Simulation summary

ordered W0.25Mo0.75S0.75Se1.25 in P3m1, (0001) plane strained biaxially by -3.6% by GFN1-xTB (tight binding) (remark: doubtful: it relaxed to a cell whose proportions differ from the given one's by over 8%) -> calculated band gap 0.4 eV
Nb2CP MAX phase by r2SCAN meta-GGA -> density of states within about 0.2 eV of the Fermi level 0.314 states/eV per atom
ordered In0.2Al0.8P in R3m by SevenNet-l3i5 (machine-learned potential) -> formation energy -0.5 eV/atom
Na3CuI4 in P-43m by DFT (PBE) -> shear modulus (Hill average) 3.13 GPa, Young's modulus (Hill average) 8.75 GPa, elastic constant C11 17.30 GPa, elastic constant C12 12.93 GPa, elastic constant C44 3.98 GPa
ordered Hg0.5Zn0.5Se0.5Te0.5 in R3m, ε_[11-20] = +2%, uniaxial by DFT (PBE) -> energy relative to the unstrained cell 1.699 meV/atom, uniaxial stress, positive in tension 0.920 GPa
fluorite titanium(IV) oxide by DFT (PBE) -> density 4.713 g/cm³, mean distance to the nearest neighbour 2.091 Å, lattice constant a 4.828 Å, mean distance from the Ti site to its 8 nearest neighbours 2.091 Å; vs measured: TiO2 (phase not stated): density = 4.2 g/cm³ (300 K)
Nb8As3P5 in Cm, +1% biaxial strain in the (001) plane by DFT (PBEsol) -> volume 16 Å³/atom
Ti2ScBiO6 in R3 by SevenNet-0 (machine-learned potential) (remark: doubtful: it relaxed to a cell whose proportions differ from the given one's by over 8%) -> bulk modulus 138 GPa
ordered HfSn0.5Si0.5O4 in I-4m2, (110) plane strained biaxially by -4.5% by DFT (PBE) -> calculated smallest direct gap 4.058 eV
ordered Sr0.5Ca0.5TaO3 in Imm2, (001) plane strained biaxially by -2.4% by DFT (PBEsol) -> volume 12 Å³/atom
Zr3Ge3N8 in R3, (0001) plane strained biaxially by +2.4% by DFT (PBE) -> volume 14 Å³/atom
Ga3As2Sb in Imm2, (100) plane strained biaxially by -3% by MACE-MPA-0+D3(BJ) (machine-learned potential) -> volume 24 Å³/atom
tetragonal yttrium oxide chloride in P4/nmm by r2SCAN+rVV10 -> volume 17 Å³/atom; vs measured: volume = 16.75 Å³/atom (diffraction)
InVSe4 in P2_1/c, ε_[010] = -1%, uniaxial by DFT-LDA -> net magnetic moment 0.2 μB/atom
Cd2SnZnO4 in Amm2, under 4 GPa pressure by MACE-MPA-0+D3(BJ) (machine-learned potential) -> volume 13 Å³/atom
GeTaCSn in P3m1 by DFT (PBE) -> lowest optical phonon at the zone centre (negative if imaginary) 59.60 cm⁻¹